PET-OMAD-S (machine-learned potential) run on cassiterite (SnO2) finished: modulus of rigidity (Hill average) = 61.43 GPa, VRH-averaged elastic modulus E = 165.7 GPa, elastic modulus C11 = 194.0 GPa, elastic modulus C12 = 178.6 GPa, elastic modulus C13 = 136.5 GPa, elastic modulus C33 = 387.4 GPa; vs measured: shear modulus = 101.8 GPa (rutile), Young's modulus = 263 GPa (298 K), C11 = 261.7 GPa (single crystal), C12 = 177.2 GPa (cassiterite (rutile structure), 298 K), C13 = 156 GPa (single crystal, ultrasonic pulse superposition), C33 = 449 GPa (single crystal, ultrasonic pulse superposition)
HSE run on AlBN2 [P3m1, #156], (10-10) plane strained biaxially by -2.4% finished: calculated E_gap = 5.66 eV
HSE06@PBE run on InBN2 [P-4m2, #115] finished: calculated E_gap = 1.94 eV
PET-OMAD-S (machine-learned potential) run on YRu2Si2 [Fmmm, #69] finished: bulk elastic modulus = 147 GPa
HSE06@PBE run on MoSi2-type OsAl2 finished: calculated E_gap = 0.96 eV
LDA run on ScCu [Pm-3m, #221], with the lattice vectors of ScAu finished: N(E) within ~0.2 eV of EF = 0.748 states/eV per atom, mean Fermi velocity ⟨vF⟩ = 4.474 10⁵ m/s, VRH-averaged elastic modulus E = 83.50 GPa, elastic modulus C11 = 96.78 GPa, elastic modulus C12 = 35.78 GPa, elastic modulus C44 = 35.39 GPa
HSE06@PBE run on ZrPtGe [F-43m, #216], -1% [110] uniaxial strain finished: calculated E_gap = 1.35 eV
GGA-PBE run on NaCl [Fm-3m, #225], with the lattice vectors of NaBr finished: calculated E_gap = 4.61 eV; vs measured: unstrained NaCl (Fm-3m): band gap = 8.75 eV
GGA-PBEsol run on beta-PbO2 [P42/mnm, #136] finished: elastic modulus C11 = 125.1 GPa, elastic modulus C12 = 125.9 GPa, elastic modulus C13 = 116.3 GPa, elastic modulus C33 = 262.3 GPa, elastic modulus C44 = 43.97 GPa
LAK run on Na2O [Fm-3m, #225] finished: calculated smallest direct gap = 2.730 eV
GGA-PBE run on Lu [P63/mmc, #194], +2% [0001] uniaxial strain, lateral dimensions fixed finished: N(E) within ~0.2 eV of EF = 1.790 states/eV per atom, mean Fermi velocity ⟨vF⟩ = 2.865 10⁵ m/s, strain energy Es = 3.555 meV/atom, stress along the uniaxial loading direction (positive for tension) = 1.722 GPa
GGA-PBE run on AuSb2 [Pa-3] finished: atomic volume = 26.0 A^3/atom; vs measured: volume = 24.60 Å³/atom (diffraction)